Computed values

With PBE+U, we obtain for Co3 Fe2 Li1 O8 [R3m, #160] a mean atomic volume of 10 Å³/atom.
With HSE06@PBE, we obtain for Cl6 Cs2 Li1 Lu1 [R-3m, #166] (+2.4% axial strain along [11-20] at fixed cross-section) a calculated minimum direct energy gap of 6.821 eV.
With PBEsol, we obtain for C54 TiGe2 [Fddd] (-0.75% uniaxial strain along [010]) a lattice parameter along the a axis of 4.996 Å, a length of lattice vector b of 8.463 Å, a lattice constant c of 8.739 Å, a density of 6.943 g/cm³, an average nearest-neighbor distance of 2.610 Å and a minimum first-shell distance around Ge of 2.610 Å. In experiments on TiGe2 (Fddd), a = 8.618, b = 5.037, c = 8.796 Å (powder XRD, on the paper's own axes). In experiments on unstrained TiGe2 (TiSi2 type, Fddd), the density is 6.69 g/cm³ (X-ray).
With PBEsol, we obtain for Ge1 Pb1 [F-43m, #216] (remark: without LO-TO splitting) a maximum zone-center phonon frequency (no LO-TO splitting) of 179 cm⁻¹.
With PBEsol, we obtain for a 2D sheet of gallium monosulfide a calculated bandgap energy of 2.5 eV.
Calculations on ordered Sn0.5Si0.5O2 [P2_1, #4] with PBEsol yield a mean atomic volume of 18 Å³/atom.
Calculations on ordered GaAs0.2Sb0.8 [R3m, #160] with PBEsol yield a lattice parameter along the a axis of 4.266 Å, a lattice constant c of 52.19 Å, a density of 5.516 g/cm³ and an average nearest-neighbor distance of 2.586 Å.
Calculations on Au1 Ni7 [P4/mmm, #123] with EAM (force field) yield a mean atomic volume of 12 Å³/atom.
Calculations on Sr2ZnMoO6 [Fm-3m] (at 7.5 GPa) with PBE0@PBE yield a calculated minimum direct energy gap of 4.886 eV.
Calculations on ordered Sc0.75Al0.25N [C2/m, #12] with PET-OMat-S (machine-learned potential) (remark: without LO-TO splitting) yield a maximum zone-center phonon frequency (no LO-TO splitting) of 657 cm⁻¹.
With PBE, we obtain for Cu1 Sn3 [P6_3/mmc, #194] (remark: doubtful) an average DOS within approximately ±0.2 eV of the Fermi level of 0.543 states/eV per atom.
Calculations on ordered ZrBr1.5Cl2.5 [P1, #1] with PBE+D3(BJ) yield a lattice parameter along the a axis of 6.310 Å, a length of lattice vector b of 6.493 Å, a lattice constant c of 7.618 Å, a density of 3.364 g/cm³, an average nearest-neighbor distance of 2.443 Å and a minimum first-shell distance around Zr of 2.328 Å.
With PBEsol, we obtain for Co3 Fe2 Pt1 [Cmmm, #65] (-3% [001] uniaxial strain) a magnetization M of 1.8 μB per atom.
With vdW-DF-C09, we obtain for Fe2 Mn1 Pd4 Pt5 [Pmm2, #25] a magnetization M of 1.1 μB per atom.
Calculations on Mo1 S2 Te2 W1 [P-6m2, #187] (under biaxial strain of -0.75% in the (0001) plane) with PBE+D3(BJ) yield a lattice parameter along the a axis of 3.283 Å, a lattice constant c of 13.01 Å, a density of 8.191 g/cm³, an average nearest-neighbor distance of 2.562 Å, a minimum first-shell distance around Te of 2.687 Å and a longest center-to-vertex distance in the Te coordination polyhedron of 2.687 Å.
Calculations on Zr3Ga2 [P4/mbm] (+1.5% biaxial strain in the (001) plane) with PBEsol yield a lattice parameter along the a axis of 7.375 Å, a lattice constant c of 3.578 Å, a density of 7.050 g/cm³, an average nearest-neighbor distance of 2.705 Å, a minimum first-shell distance around Zr of 2.753 Å and a longest center-to-vertex distance in the Zr coordination polyhedron of 3.252 Å. As measured, unstrained Zr3Ga2 (U3Si2 type, P4/mbm) has a = 7.349, c = 3.692 Å.
Calculations on Hf2 N5 Ti2 V1 [C2/m, #12] (under biaxial strain of -1% in the (001) plane) with MACE-MPA-0 (machine-learned potential) yield a mean atomic volume of 10 Å³/atom.
With PBE, we obtain for Cs2 I6 Pb1 Sn1 [P4/mmm, #123] a hole eff. mass (directional harmonic avg.) of 0.097 m_e.
With HSE06@PBE, we obtain for a 2D sheet of yttrium trichloride (biaxially strained in plane by +0.75%) a calculated bandgap energy of 6.8 eV.
With PBEsol, we obtain for Hf2 N5 Ti1 Zr2 [R-3m, #166] a ΔHf of -1.9 eV atom⁻¹.
With r2SCAN, we obtain for Hf2 La1 Na1 O6 [I-42m, #121] (+2% biaxial strain in (110), no Poisson relaxation) an electron band mass of 1.45 m_e.
With PBE, we obtain for barium titanium oxide [R-3, #148] a mean atomic volume of 15 Å³/atom. As measured, BaTiO3 (R3m) has a volume of 12.85 Å³/atom (diffraction).
Calculations on Ba2 O6 Ru1 Ti1 [Fm-3m, #225] with PBEsol yield a ΔHf of -2.6 eV atom⁻¹.
Calculations on tolbachite (copper dichloride) with r2SCAN+rVV10 yield a mean atomic volume of 21 Å³/atom. Experimentally, CuCl2 (C2/m) has a volume of 21.92 Å³/atom (diffraction).
Calculations on ordered InAs0.25P0.75 [Cm, #8] (Cm configuration, 46% heteroatomic pairs) with PBE yield a ΔHf of -0.2 eV atom⁻¹.
Calculations on CdZnSe2 [P3m1] with PBEsol yield a calculated minimum direct energy gap of 0.639 eV. When CdZnSe2 (alloy, F-43m) is measured, the band gap is 2.1 eV (experimental value quoted from Adachi's 2009 compilation).
Calculations on ordered Sn1.5Ge1.5P4 [R3, #146] with PBE yield a bulk modulus B0 of 44 GPa.
With LDA, we obtain for Cr1 Si4 W1 [Cmmm, #65] (under biaxial strain of +1.6% in the (001) plane) an average DOS within approximately ±0.2 eV of the Fermi level of 0.122 states/eV per atom and an average in-plane normal stress (+ tensile, − compressive) of 8.353 GPa.
With GFN1-xTB (tight binding), we obtain for SbAl5P3As3 [Cm] (remark: without LO-TO splitting) a maximum zone-center phonon frequency (no LO-TO splitting) of 438 cm⁻¹.
With PBE, we obtain for metallic silver a single-crystal elastic constant C44 of 41.64 GPa. Experimentally, it has a C44 of 46 GPa (fcc, single crystal).
Calculations on Sc [Fm-3m] with r2SCAN yield a mean atomic volume of 25 Å³/atom. Experiment gives it a volume of 23.41 Å³/atom (diffraction).
Calculations on Br3 Cs2 I3 Sn1 [R3m, #160] (under biaxial strain of -2% in the (11-20) plane) with PBEsol yield a hole eff. mass (directional harmonic avg.) of 0.584 m_e, a strain energy Es of 2.357 meV atom⁻¹ and an average in-plane normal stress (+ tensile, − compressive) of -0.469 GPa.